Simulation summary

At the DFT (PBEsol) level, Si₂CGe(1 0 0) surface (space group Pmn2₁, orthorhombic) (8.5 Å film) shows an electron affinity χ of 4.51 eV.
At the PBE+D3(BJ) level, a 2D sheet of SbVC₂ (space group R3m, rhombohedral) (2 layers) (remark: doubtful) shows an electron affinity χ of 5.43 eV.
According to HSE06 hybrid DFT, a 2D sheet of rhombohedral Bi₂Se₃ (space group R3̄m, rhombohedral) (2 layers) has an electron affinity χ of 4.96 eV.
According to r2SCAN meta-GGA, Na₂PbO₂(0 1 0) surface (space group P2₁2₁2₁, orthorhombic) (10.1 Å film) has an electron affinity χ of 1.61 eV.
At the DFT (PBEsol) level, the (110) surface of CuAlTe2 (space group I-42d) (6.4 Å film) shows an electron affinity χ of 5.00 eV.
At the PBEsol+D3(BJ) level, a 2D sheet of GaS (space group R3̄m, rhombohedral) (1 layer) shows an electron affinity χ of 3.93 eV.
At the r2SCAN meta-GGA level, In₂AlAsSb₂(112̄0) surface (space group P3m1, trigonal) (4.5 Å film) shows an electron affinity χ of 3.72 eV.
At the HSE06@PBE level, ordered ZnSe₀.₆Te₀.₄(1 0 0) surface (space group Imm2, orthorhombic) (6.2 Å film) shows an electron affinity χ of 3.45 eV.
At the LAK level, the (11-20) surface of MgSiN2 (space group P3m1) (9.3 Å film) shows an electron affinity χ of 2.77 eV.
In the lab, SiO2 (amorphous) shows an electron affinity of 0.9 eV (298 K). At the vdW-DF-cx level, the (1 0 0) face of stishovite (SiO₂) (space group P4₂/mnm, tetragonal) (8.4 Å film) shows an electron affinity χ of 4.03 eV.
According to r2SCAN meta-GGA, LaTaO₄(1 0 0) surface (space group I4̄m2, tetragonal) (4.0 Å film) has an electron affinity χ of 2.22 eV.
At the rVV10 level, a 2D sheet of MgSn₂GeO₄ (space group Pm, monoclinic) (2 layers) (remark: doubtful) shows an electron affinity χ of 2.93 eV.
At the HSE06@PBE level, In₂Si₂O₇(1 1 0) surface (space group C2/m, monoclinic) (5.1 Å film) shows an electron affinity χ of 4.51 eV.
At the DFT (PBE) level, a thin film exposing the (100) face of ordered Mg₀.₅Zn₀.₅F₂ (about 13 Å thick ({110} on the underlying tetragonal axes), with Cl for the outermost F) shows an electron affinity χ of 5.44 eV.
According to DFT (PBE), a thin film exposing the (110) face of ordered Sc₀.₅In₀.₅N (about 9 Å thick ({100} on the underlying cubic axes)) has an electron affinity χ of 3.66 eV.
Experimentally, Cs2O (R-3m) has an electron affinity of 0.6 eV (approximate). At the DFT-LDA level, anti-CdCl2-type Cs₂O(112̄0) surface (10.3 Å film) shows an electron affinity χ of 1.84 eV.
In experiments on InSe (layered, R3m), the electron affinity is 4.45 eV (few layers). According to PBE+D3(BJ), a 2D sheet of epsilon-InSe (2 layers) has an electron affinity χ of 4.59 eV.
According to DFT-LDA, a neutral Bi antisite on the Sb site (Bi_Sb) in a sheet of Bi₄Sb₂Te₉ (30-atom cell) has an electron affinity χ of 4.74 eV.
According to rev-vdW-DF2, a 2D sheet of BiSb₃Se₃Te₃ (space group Cm, monoclinic) (1 layer) has an electron affinity χ of 4.81 eV.
According to DFT-LDA, HfZrNi₂Sn₂(112̄0) surface (space group R3m, rhombohedral) (4.2 Å film) has an electron affinity χ of 4.11 eV.
At the PBE+D3 level, AlB₂N₂P(1 0 0) surface (space group Imm2, orthorhombic) (5.3 Å film) shows an electron affinity χ of 4.10 eV.
At the DFT (PBE) level, YSc₃InN₅(1 1 0) surface (space group I4mm, tetragonal) (4.6 Å film) shows an electron affinity χ of 2.36 eV.
In experiments on SnO2 (P42/mnm), the electron affinity is 4.8 eV. At the HSE06 hybrid DFT level, anatase-type SnO₂(0 0 1) surface (10.4 Å film) (remark: doubtful: the step to a band edge, which was taken from another method's bands, may not hold here) shows an electron affinity χ of 6.43 eV.
At the HSE06 hybrid DFT level, a 2D sheet of Hf₂ZrTiS₈ (space group P2/m, monoclinic) (1 layer) shows an electron affinity χ of 5.23 eV.
In experiments on ZrO2 (phase not stated), the electron affinity is 2.07 eV. According to PBE0@PBE, the (100) surface of ZrO2 (space group P42/nmc) (9.0 Å film) has an electron affinity χ of 1.02 eV.
As measured, ZnS (phase not stated) has an electron affinity of 3.82 eV (300 K). According to HSE06@PBE, wurtzite ZnS(101̄0) surface (space group P6₃mc, hexagonal) (9.8 Å film) has an electron affinity χ of 3.32 eV.
According to DFT-LDA, the (001) surface of Sc2InN3 (space group Immm) (9.7 Å film) has an electron affinity χ of 3.02 eV.
At the PW91 level, a 2D sheet of Sb₂SeTe₂ (remark: doubtful) shows an electron affinity χ of 4.34 eV.
According to DFT (PBEsol), Pb₃HgSeTe₃(0 1 0) surface (space group Amm2, orthorhombic) (18.2 Å film) has an electron affinity χ of 4.16 eV.
According to DFT (PBEsol), the (0 0 1) face of paratellurite (TeO₂) (11.2 Å film) has an electron affinity χ of 3.06 eV.
According to DFT (PBE), a neutral Se vacancy in a sheet of Ga2SeS (48-atom cell) has an electron affinity χ of 3.88 eV.
According to r2SCAN meta-GGA, cubic Mg₂Sn(1 1 1) surface (11.8 Å film) has an electron affinity χ of 2.98 eV.